How well do first-principles methods describe BaCuBi (P63/mmc)?

### Volume
| source | value | notes |
|---|---|---|
| lab | 30.43 Å³/atom | diffraction |
| r²SCAN | 30.88 Å³/atom | calculated |
| GGA-PBE | 31.47 Å³/atom | calculated |
| MACE-MPA-0 (machine-learned potential) | 30.9 Å³/atom | calculated |
| PET-MAD-S 1.6 (machine-learned potential) | 30.72 Å³/atom | calculated |
| r2SCAN+rVV10 | 30.25 Å³/atom | calculated |
| GGA-PBEsol | 29.65 Å³/atom | calculated |
| HSE | 31.1 Å³/atom | calculated |
| WC | 29.44 Å³/atom | calculated |

### Lattice constant a
| source | value | notes |
|---|---|---|
| lab | 4.726 Å | diffraction |
| r²SCAN | 4.72 Å | calculated |
| GGA-PBEsol | 4.668 Å | calculated |

### Lattice constant c
| source | value | notes |
|---|---|---|
| lab | 9.438 Å | diffraction |
| GGA-PBEsol | 9.427 Å | calculated |
| r²SCAN | 9.605 Å | calculated |